Ga3Al3P2Sb4 in P3m1, on the lattice of Ga3Al3P2As4 / r2SCAN+D3(BJ) / theoretical E_gap 0.0 eV
Au2Mn in C2/m, no. 12 / PBEsol / density of states N(E) averaged over approximately EF ± 0.4 eV 0.323 states/eV per atom / spin polarisation near the Fermi level -4.71 % / frequency of the highest optical mode at Γ in the computed cell 217.3 cm-1 / largest atomic spin magnetic moment 3.861 μ_B [experimental value: Au2Mn (I4/mmm): ordered moment 3.6 μB (powder, for Mn, 0 K, neutron diffraction)]